DFT results

When stannite CdCu₂SiTe₄ is calculated with HSE06, the calculated bandgap is 1.29 eV. When monoclinic Ba₂CdO₆U (space group C2/m) is calculated with r2SCAN, the calculated minimum vertical gap between the valence and conduction bands is 2.03 eV and the calculated energy gap including spin-orbit interaction is 1.75 eV. We ran r²SCAN+rVV10 shifted to the HSE06 gap on RbNpBr6 (space group C2/m) and found that its zero-frequency electronic refractive index is 2.05, its optical permittivity ε_opt is 4.20, its refractive index at a wavelength of 589 nm is 2.39, its static electronic birefringence is 0.024, its optical birefringence at 589 nm is 0.111 and its direct absorption edge (α = 1 μm⁻¹) is 1.98 eV. When rhombohedral vanadium diselenide (VSe₂) (space group R3̄m) is calculated with r²SCAN+rVV10, the ΔHf is -0.84 eV/atom. When rhombohedral LuO₄U (space group R3̄m) is calculated with r²SCAN+U, the mean atoms-in-molecules (AIM) basin volume for Lu is 11.7 Å³, the mean atoms-in-molecules (AIM) basin volume for U is 14.4 Å³ and the mean atoms-in-molecules (AIM) basin volume for O is 12.3 Å³. When monoclinic Cl₈CsCuFe₂ (space group C2/m) is calculated with r²SCAN+U+rVV10, the me* is 9.00 m_e. When tetragonal AgAu₃Pd₂ (space group P4/mmm) is calculated with r2SCAN, the reflectivity for light of wavelength 450 nm is 53 %, the reflectivity for light of wavelength 550 nm is 58 %, the reflectivity for light of wavelength 633 nm is 63 % and the reflectivity for light of wavelength 650 nm is 64 %. When tetragonal MgRhZr (space group P4/nmm) is calculated with r2SCAN, the ΔHf is -0.56 eV/atom. When rhombohedral AuIrS₂ (space group R3̄m) is calculated with r2SCAN, the energy offset between the first and second valence bands is 0.19 eV. When monoclinic CsF₆NiPd (space group C2) is calculated with r²SCAN+U, the mean atoms-in-molecules (AIM) basin volume for Cs is 36.7 Å³, the mean atoms-in-molecules (AIM) basin volume for Ni is 9.0 Å³, the mean atoms-in-molecules (AIM) basin volume for Pd is 12.6 Å³ and the mean atoms-in-molecules (AIM) basin volume for F is 15.4 Å³. When Pb(PF6)2 (space group P-4m2) is calculated with r²SCAN+rVV10 shifted to the HSE06 gap, the zero-frequency electronic refractive index is 1.45, the optical permittivity ε_opt is 2.10, the refractive index at a wavelength of 589 nm is 1.46, the static electronic birefringence is 0.001, the optical birefringence at 589 nm is 0.001 and the Abbe no. is 74. We ran r²SCAN+rVV10 on triclinic C₉H₁₃AgBr₂N₄S (space group P1̄) and found that its me* is 9.50 m_e. When ScAl2 (space group Cmmm) is calculated with r2SCAN, the Sc 3d orbital occupancy per atom is 2.1, the band center ε_3d − EF of occupied Sc states is -1.69 eV, the Al 3p orbital occupancy per atom is 2.2 and the band center ε_3p − EF of occupied Al states is -3.06 eV. We ran r2SCAN on tetragonal Mo₃TiV₄ (space group P4/mmm) and found that its intraband plasma frequency is 6.26 eV, its square root of the mean-square Fermi velocity is 4.81 ×10⁵ m/s, its ρ0λ product is 6.71 ×10⁻¹⁶ Ω m², its plasma frequency along the direction where it is lowest is 6.21 eV, its maximum plasma frequency is 6.36 eV and its product of resistivity and electron mean free path along the most favourable axis is 6.70 ×10⁻¹⁶ Ω m². We ran r2SCAN on CaCu3Se3 (space group R-3) and found that its elastic stiffness C11 is 100 GPa, its elastic stiffness C12 is 44.3 GPa, its elastic stiffness C13 is 33.5 GPa, its elastic stiffness C33 is 85.4 GPa, its elastic stiffness C44 is 17.5 GPa and its elastic stiffness C14 is 0.7 GPa. When RbSmP4O12 (space group C2/c) is calculated with r2SCAN, the elastic stiffness C44 is 36.0 GPa, the elastic stiffness C55 is 29.5 GPa, the elastic stiffness C66 is 25.0 GPa, the elastic stiffness C15 is 0.0 GPa, the elastic stiffness C25 is 4.7 GPa and the elastic stiffness C35 is 1.0 GPa. When Ti2Co2Zn (space group P4/mbm) is calculated with r2SCAN, the bulk elastic modulus is 142 GPa. We ran r²SCAN+rVV10 on rhombohedral PaS₈Tl₃U₃ (space group R3̄m) and found that its cell volume per atom is 28.6 A^3/atom. When triclinic H₂Li₂MnO₁₀P₂V (space group P1̄) is calculated with r²SCAN+U, the hole effective mass mh* at 10° to the [111] axis is 13 m_e and the hole effective mass mh* at 7° to the [111̄] axis is 23 m_e. Experimentally, PdZn (P4/mmm) has a volume of 14.06 Å³/atom (diffraction). When L10 PdZn is calculated with r2SCAN, the cell volume per atom is 13.9 A^3/atom. We ran HSE06 on rhombohedral Li₆O₆Se (space group R3̄) and found that its calculated bandgap is 4.39 eV. When monoclinic Ca₂Se₄SrY (space group P2/m) is calculated with r²SCAN+rVV10, the intraband plasma frequency is 3.33 eV, the square root of the mean-square Fermi velocity is 6.64 ×10⁵ m/s, the ρ0λ product is 29.9 ×10⁻¹⁶ Ω m², the plasma frequency along the direction where it is lowest is 3.12 eV, the maximum plasma frequency is 3.57 eV and the product of resistivity and electron mean free path along the most favourable axis is 26.9 ×10⁻¹⁶ Ω m². When Cs2OsO3 (space group P63/mmc) is calculated with r²SCAN+rVV10, the absolute value of the spin moment μS at the Os site (SOC included) is 0.67 μB and the absolute value of the spin moment μS at the O site (SOC included) is 0.19 μB. When orthorhombic O₇SeTe₂ (space group Pmn2₁) is calculated with r²SCAN+rVV10 shifted to the HSE06 gap, the direct absorption edge (α = 1 μm⁻¹) is 4.72 eV, the calculated absorption edge offset above Eg is 0.17 eV, the direct absorption edge (α = 10 μm⁻¹) is 4.97 eV, the coefficient of direct absorption for 589 nm light is 0.00 per μm and the theoretical maximum power conversion efficiency of a 0.5 μm thick solar cell from direct absorption is 0.0 %. When tetragonal Cu₂MgRh (space group I4̄m2) is calculated with r2SCAN, the intraband plasma frequency is 5.35 eV, the square root of the mean-square Fermi velocity is 5.97 ×10⁵ m/s, the ρ0λ product is 10.6 ×10⁻¹⁶ Ω m², the plasma frequency along the direction where it is lowest is 5.14 eV, the maximum plasma frequency is 5.75 eV and the product of resistivity and electron mean free path along the most favourable axis is 9.33 ×10⁻¹⁶ Ω m². We ran r²SCAN+rVV10 on triclinic C₃₈H₂₈N₂O₈ (space group P1̄) and found that its N 2p orbital occupancy per atom is 3.6 and its VBM-referenced center of mass of the occupied N 2p partial DOS is -4.20 eV. When BaCaZnF6 (space group Imma) is calculated with r2SCAN, the closest Zn–F contact distance is 1.99 Å, the closest Ca–F contact distance is 2.27 Å and the closest Ba–F contact distance is 2.68 Å. When CeCl6Cs2Na (Fm-3m) is measured, the optical gap is 3.52 eV (nanostructure, UV-vis absorption). We ran HSE06 on double perovskite CeCl₆Cs₂Na and found that its calculated minimum vertical gap between the valence and conduction bands is 4.84 eV. We ran r²SCAN+rVV10 on trigonal AsBiHg (space group P3m1) and found that its mean atoms-in-molecules (AIM) basin volume for Hg is 28.6 Å³, its mean atoms-in-molecules (AIM) basin volume for Bi is 28.2 Å³ and its mean atoms-in-molecules (AIM) basin volume for As is 25.4 Å³. When tetragonal FeNi₄ (space group I4/m) is calculated with r2SCAN, the imaginary part of the interband dielectric function at 3 eV is 13 and the imaginary part of the interband dielectric function at 5 eV is 4.9. When rhombohedral Na₃NpS₈Y₃ (space group R3̄m) is calculated with HSE06, the calculated bandgap is 3.08 eV. When orthorhombic Bi₂La₂O₁₂Ti₃ (space group Fmm2) is calculated with r2SCAN, the rate of change of the band gap with pressure is -8.3 meV/GPa, the calculated slope of Eg versus the natural logarithm of volume is 0.81 eV and the bulk modulus is 97.3 GPa.